Simulation summary

We ran PBEsol on wurtzite GaN (No. 186) (lattice parameters set to AlN values) and found that its B0 is 266 GPa. Measurements on unstrained GaN (wurtzite, P63mc) find a bulk modulus of 210 GPa (300 K, adiabatic, from the measured elastic constants).
When In2GaAlO6 (No. 187) is calculated with PBE, the B0 is 175 GPa.
When LiFe2ZnAs2 (No. 99) is calculated with MACE-MPA-0 (machine-learned potential), the B0 is 91 GPa.
We ran r²SCAN on sulvanite-type Cu3NbS4 and found that its B0 is 42 GPa.
We ran PET-MAD-S 1.6 (machine-learned potential) on WMoAl10 (No. 149) and found that its B0 is 127 GPa.
When inverse perovskite Sc3AlN (lattice parameters set to Sc3InN values) is calculated with PBEsol, the B0 is 103 GPa.
When beta-Sn3N4 (P63/m) is calculated with MACE-MPA-0 (machine-learned potential), the B0 is 128 GPa. Experimentally, Sn3N4 (Fd-3m) has a bulk modulus of 158 GPa (powder, high-pressure X-ray diffraction in argon).
When GdMn2Sb2 (No. 164) is calculated with MACE-MPA-0 (machine-learned potential), the B0 is 48 GPa.